Computed values

Task: estimate the vdW-DF-cx result for Sr3Ag2Zn2P4 (P-3m1).
Answer: electronic density of states near the Fermi level (within about 0.4 eV) 0.088 states/eV per atom

Q: What does HSE give for CrN4Ta4W3 (I4mm, no. 107) ((001)-plane biaxial strain: +3%)?
A: The electronic density of states near the Fermi level (within about 0.4 eV) is 0.260 states/eV per atom, the E_strained − E_unstrained is 45.49 meV per atom and the average in-plane stress (tensile positive) is 19.39 GPa.

Q: What does LDA (VWN) give for GaS8Ti4 (F-43m, no. 216)?
A: The electronic density of states near the Fermi level (within about 0.4 eV) is 0.651 states/eV per atom.

Task: estimate the vdW-DF-C09 result for CS2Sc4Se (F222, no. 22).
Answer: electronic density of states near the Fermi level (within about 0.4 eV) 0.374 states/eV per atom

Q: What does r2SCAN-L give for Hf2Zr2C2SeS (P3m1) (P3m1 order with 5% unlike pairs)?
A: The electronic density of states near the Fermi level (within about 0.4 eV) is 0.224 states/eV per atom.

Experiment gives unstrained Fe3LaO9Sr2 (P-3c1) an ordered moment of 2.53 μB (for Fe, 5 K, neutron powder diffraction).
Task: estimate the r²SCAN result for Fe3LaO9Sr2 (P-3m1, no. 164) ((0001)-plane biaxial strain: +0.5%).
Answer: electronic density of states near the Fermi level (within about 0.4 eV) 0.218 states/eV per atom, spin polarisation near the Fermi level -7.85 %, maximum atom-resolved spin moment 3.518 μ_B, E_strained − E_unstrained 0.490 meV per atom and average in-plane stress (tensile positive) 1.652 GPa

Task: estimate the GGA-PBEsol result for Co8Fe3Ir3 (Cmmm, no. 65) (uniaxial strain ∥ [010]: -1.5%).
Answer: electronic density of states near the Fermi level (within about 0.4 eV) 1.321 states/eV per atom, spin polarisation near the Fermi level -18.27 %, maximum atom-resolved spin moment 2.516 μ_B, E_strained − E_unstrained 1.540 meV per atom and tension-positive uniaxial stress -2.753 GPa

Q: What does BEEF-vdW give for Se5V2 (P21/m, no. 11)?
A: The electronic density of states near the Fermi level (within about 0.4 eV) is 0.479 states/eV per atom, the spin polarisation near the Fermi level is 51.11 % and the maximum atom-resolved spin moment is 1.263 μ_B.

Task: estimate the WC result for TiCoNiAl (F-43m).
Answer: electronic density of states near the Fermi level (within about 0.4 eV) 0.832 states/eV per atom and spin polarisation near the Fermi level -4.33 %

Task: estimate the HSE result for NbV10W (C2/m, no. 12) (ordered, space group Immm).
Answer: electronic density of states near the Fermi level (within about 0.4 eV) 1.161 states/eV per atom

Q: What does DFT-LDA give for Ag8BiCa2Sb (P-4m2, no. 115) (shear strain of +2.25% between the [100] and [001] directions)?
A: The electronic density of states near the Fermi level (within about 0.4 eV) is 0.340 states/eV per atom.

Q: What does HSE give for Ag2PdAuSn2 (P4/nmm)?
A: The electronic density of states near the Fermi level (within about 0.4 eV) is 0.274 states/eV per atom.

Q: What does PBEsol+SOC give for CrCuPt2 (P4/mmm, no. 123)?
A: The electronic density of states near the Fermi level (within about 0.4 eV) is 0.627 states/eV per atom, the maximum atom-resolved spin moment is 2.274 μ_B and the largest magnitude of the atomic orbital moment μL is 0.023 μ_B.

Q: What does GFN1-xTB (tight binding) give for C4Ge3Nb2Si5 (R3m, no. 160) (at p = 1 GPa)?
A: The electronic density of states near the Fermi level (within about 0.4 eV) is 0.762 states/eV per atom.

Task: estimate the DFT-LDA result for FeCoSi (Pnma) (+2.4% biaxial strain in the (010) plane).
Answer: electronic density of states near the Fermi level (within about 0.4 eV) 1.290 states/eV per atom, spin polarisation near the Fermi level -17.96 % and maximum atom-resolved spin moment 0.641 μ_B

Task: estimate the optB88-vdW result for Cd15Pt (P-6m2, no. 187).
Answer: electronic density of states near the Fermi level (within about 0.4 eV) 0.259 states/eV per atom